Calculated properties

Sr3Ti2SnO9 in P4/mmm, tetragonal
functional: DFT (PBE)
remark: doubtful
mh* (harmonic average over directions): 1.179 m_0

KBiO3 in R-3c, rhombohedral
functional: DFT (PBE)
E_f: -1.07 eV atom⁻¹

Tl2TaNbO6 in P4/mmm, +1% uniaxial strain along [110]
functional: DFT (PBEsol)
volume per atom: 13.2 Å^3/atom

Fe6PtNi in P4/mmm
functional: DFT (PBEsol)
a: 3.894 angstrom
cell length c: 6.213 angstrom
crystal density: 10.38 g/cm3
mean distance to the closest neighbouring atom: 2.466 angstrom
smallest first-neighbour distance of iron: 2.441 angstrom
d_max from Fe to its first coordination shell: 3.107 angstrom

Sr2SnTiO6 in P4/mmm
functional: rigid-ion Morse (force field)
volume per atom: 12.8 Å^3/atom

ZrNiP in P-62m, hexagonal
functional: SevenNet-l3i5 (machine-learned potential)
c44: 75.11 GPa
polycrystalline Poisson's ratio ν (Hill average): 0.378
polycrystalline P-wave velocity: 5.870 km s⁻¹
aggregate shear-wave velocity VS: 2.603 km s⁻¹
Debye temperature from elastic constants: 358.9 K

cubic BaTiO3
functional: HSEsol
calculated smallest valence-to-conduction band gap at the same k-point: 3.208 eV
expt.: band gap 3.41 eV (thermal gap from high-temperature equilibrium conductivity (above 600 C), conductivity minimum vs PO2)

GeBi2SeTe3, freestanding sheet
functional: rSCAN
remark: doubtful
VBM depth below vacuum: 5.41 eV

gamma''-NbNi3 in I4/mmm, tetragonal
functional: DFT-LDA
volume per atom: 11.5 Å^3/atom
expt.: volume 12.14 Å³/atom (diffraction)

HfZrN2 in P-6m2, hexagonal
functional: optB88-vdW
DOS within ~0.2 eV of EF: 0.267 states/eV per atom

Ga6SbPTe4 in C2/m, monoclinic
functional: DFT (PBEsol)
DOS within ~0.4 eV of EF: 0.339 states/eV per atom

RbLaF4 in R-3m, +0.8% biaxial strain in the (0001) plane
functional: optB88-vdW
strain energy per atom: 0.828 meV/atom
mean in-plane normal stress in the tension-positive convention: 0.861 GPa

GeSi3 in Imm2, +1% biaxial strain in the (010) plane
functional: SevenNet-0 (machine-learned potential)
lowest ω_opt(Γ) (< 0 if imaginary): 93.61 cm⁻¹

Zn5S2SeTe2 in I-4m2, tetragonal
functional: DFT-LDA
bulk modulus B0: 78 GPa

wilkmanite (Ni3Se4) in C2/m, +4.5% biaxial strain in the (010) plane, other dimensions held
functional: SevenNet-0 (machine-learned potential)
strain energy per atom: 32.90 meV/atom
mean in-plane normal stress in the tension-positive convention: 6.270 GPa

SiO2 in P3121, at 5 GPa
functional: r2SCAN meta-GGA
remark: doubtful: it includes the strain energy of another functional's geometry
relative enthalpy ΔH vs. the P6222 polymorph: -51.06 meV/atom

Sc3La in Fm-3m
functional: DFT (PBE)
c44: 42.21 GPa
polycrystalline Poisson's ratio ν (Hill average): 0.334

AuCuSn2 in P-3m1, trigonal
functional: DFT (PBEsol)
a: 4.226 angstrom
cell length c: 15.84 angstrom
crystal density: 10.13 g/cm3
mean distance to the closest neighbouring atom: 2.660 angstrom

CrTi2HfN4 in Pmmm, orthorhombic, (001) biaxial strain, ε = +1%
functional: DFT (PBEsol)
d_max from Ti to its first coordination shell: 2.187 angstrom
relative change in the (001) interplanar spacing: -0.601 %

Zr2NTe in P4/mmm, tetragonal
functional: optB86b-vdW
calculated electronic band gap: 0.00 eV

Cr2Nb4C3 in P-3m1, trigonal
functional: PET-OMat-S (machine-learned potential)
lowest ω_opt(Γ) (< 0 if imaginary): 51.66 cm⁻¹

Mn3Cd3O8 in C2/m
functional: DFT (PBEsol)
remark: doubtful
DOS within ~0.4 eV of EF: 0.268 states/eV per atom
degree of spin polarisation around EF: -16.72 %

Ga3AsSb2 in Imm2, -2.4% uniaxial strain along [100], other dimensions held
functional: DFT (PBE)
lowest ω_opt(Γ) (< 0 if imaginary): 53.05 cm⁻¹

Ti2AlO4 in Fd-3m, at 9 GPa
functional: DFT (PBEsol)
DOS within ~0.4 eV of EF: 0.462 states/eV per atom

ScGaO3 in Cm, monoclinic
functional: r2SCAN meta-GGA
mean radius of the first coordination shell around the gallium site: 1.963 angstrom

MnS in R-3m, rhombohedral, (0001) biaxial strain, ε = -1.2%
functional: DFT (PBEsol)
remark: doubtful: the gap is so narrow that the bands may be inverted
conduction-band effective mass: 0.62 m_0

TiMo2Si6 in C222, orthorhombic, under +4.5% shear between [010] and [001]
functional: r2SCAN meta-GGA
DOS within ~0.2 eV of EF: 0.358 states/eV per atom

CoIrNi2Si8 in R-3m, -1% uniaxial strain along [0001]
functional: r2SCAN meta-GGA
remark: doubtful: it includes the strain energy of another functional's geometry
strain energy per atom: 1.331 meV/atom

HfZrSe4 in P-4m2, tetragonal
functional: PET-MAD-S 1.6 (machine-learned potential)
volume per atom: 24.2 Å^3/atom

Zr2GeSi3 in C2
functional: r2SCAN meta-GGA
volume per atom: 17.0 Å^3/atom

GeIn2Sb2Te7 in P3m1, trigonal
functional: rVV10
crystal density: 6.159 g/cm3
mean distance to the closest neighbouring atom: 3.026 angstrom
a: 4.374 angstrom
cell length c: 23.41 angstrom
mean bond length between the In site and its 6 nearest neighbours: 3.073 angstrom

Ag2TaNbO6 in R-3, rhombohedral
functional: SevenNet-l3i5 (machine-learned potential)
c44: 59.32 GPa
polycrystalline Poisson's ratio ν (Hill average): 0.339
polycrystalline P-wave velocity: 5.659 km s⁻¹
aggregate shear-wave velocity VS: 2.790 km s⁻¹
Debye temperature from elastic constants: 401.1 K